With HSE06@PBE, we obtain for AlBP2 (R3m) a calculated electronic band gap of 1.18 eV.

Calculations on alpha-Li2O with HSE06@PBE yield a calculated electronic band gap of 6.68 eV. In the lab, it shows a band gap of 8.0 eV.

With AM05, we obtain for cubic AuY (Pm-3m) (keeping the YCu lattice) a calculated electronic band gap of 0.00 eV.

With B3LYP, we obtain for trigonal GaInScN3 (P3m1) a calculated electronic band gap of 3.21 eV.

With hybrid DFT (HSE06), we obtain for rhombohedral GaBAs2 (R3m) (uniaxially strained by -1.5% along [0001]) a calculated electronic band gap of 0.98 eV.

Calculations on tetragonal Ta3Nb (P4/mmm) with DFT (LDA) yield a calculated electronic band gap of 0.00 eV.

With DFT (PBEsol), we obtain for rhombohedral KN3 (R-3m) a calculated electronic band gap of 4.32 eV.

With DFT (LDA), we obtain for hexagonal BN (P-6m2) (input structure in space group P-6m2) a calculated electronic band gap of 4.16 eV. As measured, it has an optical gap of 6.04 eV (deep-UV cryogenic micro-photoluminescence of the exciton).

With DFT (PBEsol), we obtain for tetragonal Al3AgPtRh (P4mm) a calculated electronic band gap of 0.00 eV.

Calculations on orthorhombic GaInBN3 (Imm2) with hybrid DFT (HSE06) yield a calculated electronic band gap of 2.28 eV.

Calculations on L12 Ni3Si (uniaxially strained by -0.8% along [111]) with DFT (PBEsol) yield a calculated electronic band gap of 0.00 eV. In the lab, unstrained Ni3Si (Pm-3m) shows a band gap of 0 eV (metallic, no gap).

Calculations on antifluorite Be2C (at 20 gigapascals) with hybrid DFT (HSE06) yield a calculated electronic band gap of 2.00 eV.

Calculations on YScAlN3 (P3m1) (-3% biaxial strain in the (0001) plane) with HSEsol yield a calculated electronic band gap of 1.13 eV.

Calculations on hexagonal In2La (P63/mmc) (keeping the SrIn2 lattice) with DFT (LDA) yield a calculated electronic band gap of 0.00 eV.

With hybrid DFT (HSE06), we obtain for GeSi3 (P3m1) (-1.6% biaxial strain in the (0001) plane) a calculated electronic band gap of 1.04 eV.

With PBE0, we obtain for B1 BaS a calculated electronic band gap of 3.79 eV. As measured, it has a band gap of 3.78 eV.

With WC, we obtain for tetragonal NbSiAs (P4/nmm) a calculated electronic band gap of 0.00 eV. Experimentally, it has a band gap of 0 eV (a metal, no gap).

With DFT (LDA), we obtain for cubic SrS (Fm-3m) (keeping the BaS lattice) a calculated electronic band gap of 2.52 eV. Experimentally, unstrained SrS (Fm-3m) has a band gap of 4.1 eV.

Calculations on tetragonal AgRu3 (P4/mmm) with r2SCAN+SOC yield a calculated electronic band gap of 0.00 eV.

With DFT (LDA), we obtain for cubic CdSc (Pm-3m) (keeping the AgCd lattice) a calculated electronic band gap of 0.00 eV.

Calculations on calcite-type CdCO3 (at 6 gigapascals) with GLLB-SC yield a calculated electronic band gap of 5.55 eV.

Calculations on In2GaP3 (I-4m2) with DFT (PBE) yield a calculated electronic band gap of 0.64 eV.

With WC, we obtain for cubic LiF (Fm-3m) a calculated electronic band gap of 9.11 eV. Measurements on it find a band gap of 13.6 eV (direct, at zone centre).

Calculations on tetragonal In4Ba (I4/mmm) with DFT (PBEsol) yield a calculated electronic band gap of 0.00 eV.

With GLLB-SC, we obtain for trigonal AlIn2N3 (P-3m1) (uniaxially strained by +1.2% along [0001]) a calculated electronic band gap of 1.98 eV.

With DFT (PBEsol), we obtain for SrIr2 (Fd-3m) (+3% biaxial strain in the (001) plane, other dimensions held) a calculated electronic band gap of 0.00 eV. When unstrained SrIr2 (Fd-3m) is measured, the band gap is 0 eV (a metal, no gap).

With HSE06@PBE, we obtain for rhombohedral ZnGeN2 (R-3m) (biaxial ε_∥ = +1%, (0001) plane) a calculated electronic band gap of 1.75 eV. When unstrained ZnGeN2 (Pna21) is measured, the band gap is 3.3 eV (approximate value).

Calculations on tetragonal Al4Sr (I4/mmm) with DFT (r2SCAN) yield a calculated electronic band gap of 0.00 eV.

Calculations on NbCoSn (F-43m) with GW (G0W0 from PBE) yield a calculated electronic band gap of 0.74 eV.

Calculations on tetragonal Ti2ZrHfN4 (P4/mmm) with DFT (PBEsol) yield a calculated electronic band gap of 0.00 eV.

With GW (G0W0 from PBE), we obtain for GaBNP (P3m1) (+1.2% biaxial strain in the (0001) plane) a calculated electronic band gap of 1.46 eV.

Calculations on antifluorite Li2Se (uniaxially strained by -0.8% along [001]) with HSE06@PBE yield a calculated electronic band gap of 3.73 eV.